Calculated properties

We ran DFT (PBEsol) on L12 TiAl3 (Pm-3m) (+4.5% shear strain between [110] and [001]) and found that its lowest optical phonon at the zone centre (negative if imaginary) is 254.2 cm⁻¹.
When trigonal AgGaTe₂ (silver gallium telluride) (P3m1) is calculated with r2SCAN+rVV10, the density of states within about 0.2 eV of the Fermi level is 0.663 states/eV per atom.
When rhombohedral K1 S2 Sc1 (R3̄m) is calculated with DFT (PBEsol) (remark: without LO-TO splitting), the highest zone-center phonon frequency is 331 cm⁻¹.
We ran DFT (r2SCAN) on orthorhombic Al1 Si2 Y2 (Immm) (+1% biaxial strain in the (001) plane, other dimensions held) and found that its mean distance to the nearest neighbour is 2.705 Å, its shortest distance from Si to its first shell of neighbours is 2.419 Å and its longest distance from Si to its first shell of neighbours is 2.654 Å.
We ran LAK on cubic Rb₃VO₄ (rubidium orthovanadate) (P4̄3m) and found that its mean electron effective mass is 0.84 electron masses.
When tetragonal C1 Hf3 O2 (I4/mmm) (on the lattice of Hf3CN2) is calculated with WC, the density of states within about 0.2 eV of the Fermi level is 0.356 states/eV per atom.
When PdRhIn2 (Fm-3m) is calculated with BEEF-vdW, the density of states within about 0.2 eV of the Fermi level is 0.553 states/eV per atom, the mean Fermi velocity is 6.418 10⁵ m/s, the shear modulus (Hill average) is 27.31 GPa, the Young's modulus (Hill average) is 76.15 GPa, the elastic constant C11 is 130.4 GPa and the elastic constant C12 is 114.6 GPa.
We ran hybrid DFT (HSE06) on Li2InGaTe4 (I-4) (at 8 GPa) and found that its volume is 26.1 Å³ per atom.
We ran DFT (r2SCAN) on WPt2 (I4/mmm) and found that its formation energy is -0.21 eV per atom.
When monoclinic Cd1 Pb1 Sn2 Te4 (C2/m) is calculated with DFT (PBEsol), the lowest optical phonon at the zone centre (negative if imaginary) is 40.89 cm⁻¹.
When hexagonal C1 N2 Nb3 (P6̄2m) is calculated with DFT (PBEsol), the lowest optical phonon at the zone centre (negative if imaginary) is 226.8 cm⁻¹, the resistivity from phonons at 300 K (along c) is 21.97 μΩ cm, the electron-phonon coupling constant λ is 0.258 and the electrons' mean free path at 300 K is 7.296 nm.
When tetragonal Ag3 Bi1 Se4 (I4̄2m) is calculated with PET-OMAD-S (machine-learned potential), the lowest optical phonon at the zone centre (negative if imaginary) is 31.94 cm⁻¹.
We ran PBEsol+D3 on tetragonal BeO (beryllium oxide) (P4₂/mnm) and found that its theoretical band gap is 7.02 eV. Measurements on BeO (P63mc) find a band gap of 10.6 eV.
When spinel MgV₂O₄ (+1.6% uniaxial strain along [001]) is calculated with SevenNet-0 (machine-learned potential) (remark: not the ground state; without LO-TO splitting), the highest zone-center phonon frequency is 589 cm⁻¹.
We ran MACE-MPA-0 (machine-learned potential) on tetragonal Au1 Mn1 Rh1 Ta1 (I4̄m2) and found that its volume is 15.7 Å³ per atom.
We ran CHGNet 0.3.0 (machine-learned potential) on monoclinic Mo5 Ta1 (P2/m) (-1% uniaxial strain along [100]) and found that its lowest optical phonon at the zone centre (negative if imaginary) is 56.91 cm⁻¹.
We ran hybrid DFT (HSE06) on Ge3C (P63mc) and found that its elastic Debye temperature is 447.9 K.
When monoclinic ordered Sc₀.₅In₀.₂₅Al₀.₂₅N (C2/m) is calculated with DFT (r2SCAN), the hole mass (harmonic mean over directions) is 0.656 m_e.
We ran DFT (r2SCAN) on tetragonal Ti3 W5 (I4̄m2) and found that its density is 13.87 g/cm³, its mean distance to the nearest neighbour is 2.715 Å, its lattice constant a is 4.493 Å, its lattice constant c is 12.61 Å and its mean distance from the Ti site to its 8 nearest neighbours is 2.749 Å.
When rhombohedral ordered Hf₁.₅Zr₀.₅Mo₃Cr (R3m) is calculated with DFT (r2SCAN), the density of states within about 0.4 eV of the Fermi level is 0.592 states/eV per atom.
We ran hybrid DFT (HSE06) on orthorhombic Fr2 H4 Pd1 Pt1 (Amm2) and found that its formation energy is -0.38 eV per atom.
When SrCu2O2 (I41/amd) (-1.6% uniaxial strain along [110]) is calculated with hybrid DFT (HSE06), the theoretical band gap is 3.08 eV. When unstrained SrCu2O2 (I41/amd) is measured, the band gap is 3.34 eV (polycrystal, spectroscopic ellipsometry).
We ran HISS+SOC on rhombohedral As5 B2 Ga2 In1 (R3m) (at 1.5 GPa) and found that its theoretical smallest direct gap is 0.470 eV.
We ran PBEsol+DMFT on hexagonal Ag3 Cu1 Ti2 (P6̄m2) and found that its largest lasting moment of a d shell in the paramagnet is 0.304 μB, its largest instantaneous moment of a d shell is 1.710 μB and its mass enhancement of the quasiparticles is 1.256.
We ran hybrid DFT (HSE06) on tetragonal Ca1 Fe1 Pt1 Si2 (I4̄m2) and found that its formation energy is -0.53 eV per atom.
When Mg3AlGaS6 (R3m) is calculated with OFR2, the volume is 20.6 Å³ per atom.
We ran DFT-LDA on rhombohedral Cs1 O3 Rb1 Sn2 (R3̄m) and found that its lowest optical phonon at the zone centre (negative if imaginary) is 44.02 cm⁻¹.
We ran optPBE-vdW on tetragonal BeF₂ (beryllium fluoride) (I4̄2d) and found that its theoretical band gap is 8.38 eV.
When cubic Co1 In1 Mn1 Ni1 (F4̄3m) is calculated with hybrid DFT (HSE06), the volume is 14.3 Å³ per atom.
We ran r2SCAN+D4 on tetragonal ordered Mg₀.₅Cd₀.₅Se (P4̄m2) (+1.5% biaxial strain in the (100) plane) and found that its mean electronic relative permittivity is 5.218 and its long-wavelength refractive index (mean over directions) is 2.284.
When rhombohedral Rh1 S6 Sc3 (R3̄) is calculated with DFT (r2SCAN) (remark: doubtful), the static dielectric constant is 20.1.
We ran DFT (r2SCAN) on Rb2Li2ThO4 (C2/m) (remark: without LO-TO splitting) and found that its highest zone-center phonon frequency is 569 cm⁻¹.